{"formula": "zinc-blende gallium antimonide", "sg": "F4̄3m, No. 216", "experiment": "microindentation hardness 4.48 GPa, longitudinal speed of sound 4.26 km/s (298 K), transverse speed of sound 2.52 km/s, Debye temperature 266 K (zincblende, 300 K)", "xc": "DFT-PBEsol", "theoretical Vickers hardness (H_v, empirical model) [GPa]": 4.659, "longitudinal wave speed c_L in a polycrystal [km/s]": 4.078, "transverse elastic wave velocity in the polycrystal [km/s]": 2.353, "Debye characteristic temperature from elastic data [K]": 254.6}
{"formula": "SC16 gallium arsenide", "experiment": "GaAs (F-43m): Knoop hardness 7.35 GPa (300 K), longitudinal speed of sound 5.24 km/s, transverse speed of sound 3.35 km/s (300 K); GaAs (zincblende, F-43m): Debye temperature 344 K (300 K)", "xc": "PET-OMAD-S (machine-learned potential)", "theoretical Vickers hardness (H_v, empirical model) [GPa]": 5.737, "longitudinal wave speed c_L in a polycrystal [km/s]": 4.388, "transverse elastic wave velocity in the polycrystal [km/s]": 2.571, "Debye characteristic temperature from elastic data [K]": 308.1}
{"formula": "alpha-tin", "experiment": "Debye temperature 210 K (gray); Sn (I41/amd): Vickers hardness 5 kgf/mm² (typical value), longitudinal speed of sound 3.43 km/s, transverse speed of sound 1.67 km/s (polycrystal, 295 K)", "xc": "DFT-PBEsol", "theoretical Vickers hardness (H_v, empirical model) [GPa]": 3.398, "longitudinal wave speed c_L in a polycrystal [km/s]": 3.574, "transverse elastic wave velocity in the polycrystal [km/s]": 1.990, "Debye characteristic temperature from elastic data [K]": 202.3}
{"formula": "zinc-blende InSb", "sg": "F-43m", "experiment": "Knoop hardness 223 kgf/mm² (zincblende, 300 K), longitudinal speed of sound 3.4 km/s, transverse speed of sound 1.91 km/s (293 K), Debye temperature 208 K (from elastic constants)", "xc": "DFT (LDA)", "theoretical Vickers hardness (H_v, empirical model) [GPa]": 3.435, "longitudinal wave speed c_L in a polycrystal [km/s]": 3.632, "transverse elastic wave velocity in the polycrystal [km/s]": 1.977, "Debye characteristic temperature from elastic data [K]": 203.2}